Crystal; Space group; Method; r2SCAN volume at 300 K including vibrational effects [A^3/atom]; experiment
barium arsenate; R-3m; r2SCAN, at 300 K with vibrations; 16.09; volume = 15.63 Å³/atom (diffraction)